First-principles data

formula & space group & system & functional & remark & result & experiment \\
\hline
gray As & R-3m & -1% uniaxial strain along [1-100] & LDA & without LO-TO splitting & highest-frequency Γ mode without LO–TO splitting 238 cm-1 & unstrained As (A7, R-3m): highest zone-centre phonon 257 cm⁻¹ (A1g mode, approximate, Raman spectroscopy) \\
tetragonal Pt2LuGe2 & I4/mmm, tetragonal & - & AM05 & - & average DOS within approximately ±0.4 eV of the Fermi level 0.515 states/eV per atom & - \\
tetragonal Al2SiO & I-42d, tetragonal & - & r²SCAN & - & cell volume per atom 15.4 Å³ per atom & - \\
cubic Cr & Im-3m, cubic & [001]–[110] shear strain: +2.25% & r²SCAN & doubtful & tangential stress 2.069 GPa & - \\
monoclinic BiSnY4S2 & P2/m, monoclinic & - & r²SCAN+SOC & - & formation energy from the elements -1.59 eV/atom & - \\
YVOSe2 & C2/m & spins alternating (001) planes & BEEF-vdW & - & net spin moment 0.01 μB per atom & - \\
rhombohedral Ga3Zn3Ag2 & R32, rhombohedral & - & PET-OMat-S (machine-learned potential) & - & formation energy from the elements -0.01 eV/atom & - \\
orthorhombic Sr3C & Cmme, orthorhombic & at 1.5 gigapascals & PBEsol & - & calculated band gap 0.00 eV & - \\
tetragonal SnRh6Mo & P4/mmm, tetragonal & - & SevenNet-0 (machine-learned potential) & - & elastic stiffness coefficient c44 70.86 GPa; Poisson's ratio (Hill) 0.385; aggregate compressional wave velocity VP 5.267 km/s; isotropic aggregate VS 2.280 km/s; elastic-constant Debye temperature TD 310.1 K & - \\
rhombohedral Cr2Ti2HfN5 & R3m, rhombohedral & +2.4% (0001) biaxial strain & r²SCAN+rVV10 & - & average DOS within approximately ±0.2 eV of the Fermi level 0.265 states/eV per atom; spin polarization ratio near the Fermi energy -11.32 %; maximum site-projected spin moment 2.549 Bohr magnetons & - \\
cubic Nb & Im-3m, cubic & - & AM05 & - & average DOS within approximately ±0.2 eV of the Fermi level 1.555 states/eV per atom; average Fermi velocity 5.511 10⁵ m/s & - \\
orthorhombic InSb & Cmcm, orthorhombic & +2% (100) biaxial strain & PBEsol & - & calculated band gap 0.00 eV & unstrained InSb (sphalerite, F-43m): band gap 0.17 eV (300 K, direct) \\
orthorhombic WO3 & Pbcn, orthorhombic & +1.2% axial strain in the [001] direction & PET-OMat-S (machine-learned potential) & - & cell volume per atom 14.5 Å³ per atom & unstrained WO3 (P21/c): volume 13.22 Å³/atom (diffraction) \\
monoclinic ordered Sc2Te0.5Se2.5 & C2, monoclinic & +2.4% axial strain in the [100] direction & HSE06 & - & distance from Te to its farthest first-shell neighbor 2.888 angstrom; mean transverse strain ε_trans -0.743 % & - \\
monoclinic WTa3As4 & Cc, monoclinic & - & LDA & - & average DOS within approximately ±0.4 eV of the Fermi level 0.410 states/eV per atom & - \\
trigonal TaMoTiC3 & P3m1, trigonal & - & MS2 & - & calculated band gap 0.00 eV & - \\